DFT results

Within PET-OMAD-S (machine-learned potential), Al4CN2O in I-42m is found to have a directionally averaged lattice thermal conductivity κL at room temperature of 84.34 W m-1 K-1, a κL (⊥ c, 300 K) of 85.02 W m-1 K-1, a lattice contribution to the c-axis thermal conductivity at room temperature of 82.98 W m-1 K-1 and an isotropic average of the lattice thermal conductivity tensor at room temperature in the absence of isotopic disorder of 84.46 W m-1 K-1. As measured, In0.5Ga0.5As (alloy, F-43m) has a thermal conductivity of 0.05 W/(cm K) (polycrystal, lattice part, minimum of the alloy series). Within PET-OMAD-S (machine-learned potential), CuAu-type In₀.₅Ga₀.₅As is found to have a directionally averaged lattice thermal conductivity κL at room temperature of 15.41 W m-1 K-1, a κL (⊥ c, 300 K) of 15.83 W m-1 K-1, a lattice contribution to the c-axis thermal conductivity at room temperature of 14.58 W m-1 K-1 and an isotropic average of the lattice thermal conductivity tensor at room temperature in the absence of isotopic disorder of 15.48 W m-1 K-1. Within PBEsol, ordered Hf₀.₅Zr₀.₅O₂ in P-4m2, No. 115 (1 + 1 superlattice) is found to have a directionally averaged lattice thermal conductivity κL at room temperature of 3.854 W m-1 K-1, a κL (⊥ c, 300 K) of 4.184 W m-1 K-1, a lattice contribution to the c-axis thermal conductivity at room temperature of 3.194 W m-1 K-1 and an isotropic average of the lattice thermal conductivity tensor at room temperature in the absence of isotopic disorder of 3.859 W m-1 K-1. AlB2N2P in I-4m2 (-1.5% uniaxial strain along [110]) was studied in PET-OMAD-S+D3(BJ) (machine-learned potential), where its directionally averaged lattice thermal conductivity κL at room temperature equals 67.59 W m-1 K-1, its κL (⊥ c, 300 K) equals 73.42 W m-1 K-1, its lattice contribution to the c-axis thermal conductivity at room temperature equals 55.92 W m-1 K-1 and its isotropic average of the lattice thermal conductivity tensor at room temperature in the absence of isotopic disorder equals 69.35 W m-1 K-1. Within PBEsol, ZnHg₃Se₂Te₂ in Cmm2, No. 35 (remark: doubtful) is found to have a directionally averaged lattice thermal conductivity κL at room temperature of 0.570 W m-1 K-1 and an isotropic average of the lattice thermal conductivity tensor at room temperature in the absence of isotopic disorder of 0.571 W m-1 K-1. Within r2SCAN, BeZnS2 in I-42d is found to have a directionally averaged lattice thermal conductivity κL at room temperature of 19.55 W m-1 K-1, a κL (⊥ c, 300 K) of 19.89 W m-1 K-1, a lattice contribution to the c-axis thermal conductivity at room temperature of 18.86 W m-1 K-1 and an isotropic average of the lattice thermal conductivity tensor at room temperature in the absence of isotopic disorder of 20.59 W m-1 K-1. Within PET-OMat-S+D3(BJ) (machine-learned potential), AlBNP in Pmc2₁, No. 26 is found to have a directionally averaged lattice thermal conductivity κL at room temperature of 69.23 W m-1 K-1 and an isotropic average of the lattice thermal conductivity tensor at room temperature in the absence of isotopic disorder of 70.05 W m-1 K-1. Within PET-OMat-S (machine-learned potential), In₅AlSb₆ in P-4m2, No. 115 is found to have a directionally averaged lattice thermal conductivity κL at room temperature of 7.832 W m-1 K-1, a κL (⊥ c, 300 K) of 8.354 W m-1 K-1, a lattice contribution to the c-axis thermal conductivity at room temperature of 6.788 W m-1 K-1 and an isotropic average of the lattice thermal conductivity tensor at room temperature in the absence of isotopic disorder of 7.869 W m-1 K-1. Measurements on CuSbTe2 (phase not stated) find a thermal conductivity of 1.34 W/(m K). Within r2SCAN, copper antimony ditelluride in Pnma, No. 62 (remark: doubtful) is found to have a directionally averaged lattice thermal conductivity κL at room temperature of 1.252 W m-1 K-1 and an isotropic average of the lattice thermal conductivity tensor at room temperature in the absence of isotopic disorder of 1.259 W m-1 K-1. Within PET-MAD-S 1.6 (machine-learned potential), M'-YTaO4 in P2/c is found to have a directionally averaged lattice thermal conductivity κL at room temperature of 6.763 W m-1 K-1 and an isotropic average of the lattice thermal conductivity tensor at room temperature in the absence of isotopic disorder of 6.766 W m-1 K-1. When unstrained CeO2 (cubic, Fm-3m) is measured, the thermal conductivity is 12.1 W/(m K). Within PET-OMat-S (machine-learned potential), ceria (CeO2) in Fm-3m (+2.4% uniaxial strain along [110]) is found to have a directionally averaged lattice thermal conductivity κL at room temperature of 10.54 W m-1 K-1 and an isotropic average of the lattice thermal conductivity tensor at room temperature in the absence of isotopic disorder of 10.55 W m-1 K-1. Measurements on unstrained WS2 (P63/mmc) find a thermal conductivity of 53 W/(m K) (bilayer), a thermal conductivity of 124 W/(m K) (in the basal plane, 295 K) and a thermal conductivity of 2.9 W/(m K) (along c, 295 K, frequency-domain thermoreflectance). rhombohedral tungsten disulphide (+3% biaxial strain in the (0001) plane) was studied in PET-OMat-S+D3(BJ) (machine-learned potential), where its directionally averaged lattice thermal conductivity κL at room temperature equals 97.15 W m-1 K-1, its κL (⊥ c, 300 K) equals 144.3 W m-1 K-1, its lattice contribution to the c-axis thermal conductivity at room temperature equals 2.828 W m-1 K-1 and its isotropic average of the lattice thermal conductivity tensor at room temperature in the absence of isotopic disorder equals 130.3 W m-1 K-1. In the lab, BN (F-43m) shows a thermal conductivity of 760 W/(m K) (300 K). boron nitride in F-43m, No. 216 was studied in PBEsol, where its directionally averaged lattice thermal conductivity κL at room temperature equals 858.3 W m-1 K-1 and its isotropic average of the lattice thermal conductivity tensor at room temperature in the absence of isotopic disorder equals 1798 W m-1 K-1. Within PET-OMat-S+D3(BJ) (machine-learned potential), ordered Ga₀.₂Al₀.₈N in I4/m, No. 87 (at 4 GPa) is found to have a directionally averaged lattice thermal conductivity κL at room temperature of 31.61 W m-1 K-1, a κL (⊥ c, 300 K) of 29.54 W m-1 K-1, a lattice contribution to the c-axis thermal conductivity at room temperature of 35.77 W m-1 K-1 and an isotropic average of the lattice thermal conductivity tensor at room temperature in the absence of isotopic disorder of 31.86 W m-1 K-1. In the lab, unstrained MoS2 (P63/mmc) shows a thermal conductivity of 52 W/(m K) (298 K, few-layer) and a thermal conductivity of 50 W/(m K) (in the basal plane, bulk). In the lab, unstrained MoS2 (phase not stated) shows a thermal conductivity of 4.75 W/(m K) (along c, 298 K, bulk, approximate value). Within PET-OMat-S+D3(BJ) (machine-learned potential), 3R-molybdenum disulphide in R3m, No. 160 (+3% uniaxial strain along [0001]) is found to have a directionally averaged lattice thermal conductivity κL at room temperature of 63.99 W m-1 K-1, a κL (⊥ c, 300 K) of 95.42 W m-1 K-1, a lattice contribution to the c-axis thermal conductivity at room temperature of 1.135 W m-1 K-1 and an isotropic average of the lattice thermal conductivity tensor at room temperature in the absence of isotopic disorder of 75.96 W m-1 K-1. Within PET-OMat-S (machine-learned potential), magnesium cyanamide in R-3m, No. 166 is found to have a directionally averaged lattice thermal conductivity κL at room temperature of 17.03 W m-1 K-1, a κL (⊥ c, 300 K) of 15.75 W m-1 K-1, a lattice contribution to the c-axis thermal conductivity at room temperature of 19.60 W m-1 K-1 and an isotropic average of the lattice thermal conductivity tensor at room temperature in the absence of isotopic disorder of 17.52 W m-1 K-1. Within PET-OMAD-S (machine-learned potential), Ge5Si in I-4m2 is found to have a directionally averaged lattice thermal conductivity κL at room temperature of 31.86 W m-1 K-1, a κL (⊥ c, 300 K) of 35.50 W m-1 K-1, a lattice contribution to the c-axis thermal conductivity at room temperature of 24.58 W m-1 K-1 and an isotropic average of the lattice thermal conductivity tensor at room temperature in the absence of isotopic disorder of 35.00 W m-1 K-1. GaAlO₃ in R3m, No. 160 was studied in rev-vdW-DF2 (remark: doubtful), where its directionally averaged lattice thermal conductivity κL at room temperature equals 6.741 W m-1 K-1, its κL (⊥ c, 300 K) equals 7.869 W m-1 K-1 and its isotropic average of the lattice thermal conductivity tensor at room temperature in the absence of isotopic disorder equals 6.760 W m-1 K-1. Ga2Al3N5 in I4/mmm (+2.4% shear strain between [110] and [001]) was studied in PET-MAD-S 1.6 (machine-learned potential), where its directionally averaged lattice thermal conductivity κL at room temperature equals 17.29 W m-1 K-1, its κL (⊥ c, 300 K) equals 19.18 W m-1 K-1 and its isotropic average of the lattice thermal conductivity tensor at room temperature in the absence of isotopic disorder equals 17.37 W m-1 K-1. stannite Cu₂ZnSiTe₄ in I-42m, No. 121 was studied in PET-OMat-S (machine-learned potential), where its directionally averaged lattice thermal conductivity κL at room temperature equals 5.923 W m-1 K-1, its κL (⊥ c, 300 K) equals 6.168 W m-1 K-1, its lattice contribution to the c-axis thermal conductivity at room temperature equals 5.433 W m-1 K-1 and its isotropic average of the lattice thermal conductivity tensor at room temperature in the absence of isotopic disorder equals 6.059 W m-1 K-1. ordered Si₀.₅Ge₀.₅ in Pmma, No. 51 was studied in PET-MAD-S 1.6 (machine-learned potential), where its directionally averaged lattice thermal conductivity κL at room temperature equals 59.59 W m-1 K-1 and its isotropic average of the lattice thermal conductivity tensor at room temperature in the absence of isotopic disorder equals 68.48 W m-1 K-1. When Cd0.5Zn0.5Te (alloy, F-43m) is measured, the thermal conductivity is 2.473 W/(m K) (295 K, photopyroelectric diffusivity and effusivity). Within PET-OMat-S (machine-learned potential), ordered Cd₀.₅Zn₀.₅Te in R3m, No. 160 is found to have a directionally averaged lattice thermal conductivity κL at room temperature of 3.855 W m-1 K-1, a κL (⊥ c, 300 K) of 4.198 W m-1 K-1, a lattice contribution to the c-axis thermal conductivity at room temperature of 3.170 W m-1 K-1 and an isotropic average of the lattice thermal conductivity tensor at room temperature in the absence of isotopic disorder of 3.917 W m-1 K-1. In experiments on AlSb (F-43m), the thermal conductivity is 0.56 W/(cm K) (zincblende, 300 K). AlSb in F-43m was studied in r2SCAN, where its directionally averaged lattice thermal conductivity κL at room temperature equals 62.56 W m-1 K-1 and its isotropic average of the lattice thermal conductivity tensor at room temperature in the absence of isotopic disorder equals 66.14 W m-1 K-1. ordered InP₀.₈Sb₀.₂ in R3m, No. 160 was studied in PBEsol (remark: doubtful), where its directionally averaged lattice thermal conductivity κL at room temperature equals 11.56 W m-1 K-1, its lattice contribution to the c-axis thermal conductivity at room temperature equals 6.890 W m-1 K-1 and its isotropic average of the lattice thermal conductivity tensor at room temperature in the absence of isotopic disorder equals 11.60 W m-1 K-1.